Computed values

the trigonal In3AsSb2(11-20) surface (P3m1) (film thickness 6.8 Å) was studied in SevenNet-0 (machine-learned potential), where its surface energy equals 0.33 J/m2.

The (0001) surface of α-Ga2O3 (R-3c) (9.0 Å film) was studied in GGA-PBE (remark: doubtful: it includes the strain energy of another functional's geometry), where its surface energy equals 1.09 J/m2.

A neutral In vacancy (next to 1 As and 3 P) in CuPt-ordered InP0.5As0.5 (28 atoms per supercell) was studied in GGA-PBE, where its mean outward shift of the defect site's first shell of neighbours equals -0.200 Å and its largest shift of a host atom equals 0.342 Å.

A neutral C interstitial in TaW3N4 (C2) (24-atom cell, from the pure elements) was studied in PET-MAD-S 1.6 (machine-learned potential), where its formation energy equals 3.44 eV.

Within PBE0, a neutral Br self-interstitial in wurtzite LiBr (36 atoms per supercell) is found to have a computed widest gap near the Fermi level of 3.429 eV, a computed gap between filled and empty levels of 2.461 eV, a net spin moment of the cell of 1 μB and a largest spin moment on one atom of 0.367 μB. Experiment gives undoped LiBr (Fm-3m) a band gap of 7.6 eV.

Cd replacing Ga (site 1 of 2) in trigonal InGa2P3 (P3m1) (1 out of 8) was studied in r2SCAN+D3(BJ) (remark: doubtful: it includes the strain energy of another functional's geometry), where its substitution energy equals 1.53 eV.

Within GGA-PBE, the monoclinic ordered In0.5Ga0.5P0.5As0.5(010) surface (Cm) (film thickness 8.3 Å) is found to have a surface energy of 0.53 J/m2.

Within r²SCAN, a neutral Ti vacancy in trigonal TiTaWN3 (P3m1) (24 atoms per supercell) (remark: doubtful: the average over energy may be far from the value at the Fermi level itself, and can even change the other way) is found to have a density of states within about 0.4 eV of the Fermi level of 0.319 states/eV per atom.

Within RPBE, monoclinic Hf2TiVSi8 (Cm) is found to have a density of states within about 0.4 eV of the Fermi level of 0.395 states/eV per atom.

A neutral Al vacancy (site 2 of 2) in orthorhombic ordered AlTa0.25Nb0.75O4 (Immm) (24 atoms per supercell) was studied in LAK, where its net spin moment of the cell equals 3 μB and its largest spin moment on one atom equals 0.476 μB.

3R-CaSi2 (R-3m) (under -1.2% of biaxial strain in the (0001) plane) was studied in GGA-PBE, where its density of states within about 0.4 eV of the Fermi level equals 0.211 states/eV per atom.

Sn substituting for Al (site 2 of 4) in Al8As7Sb (C2) (1 in 16) was studied in r²SCAN, where its substitution energy equals 1.97 eV.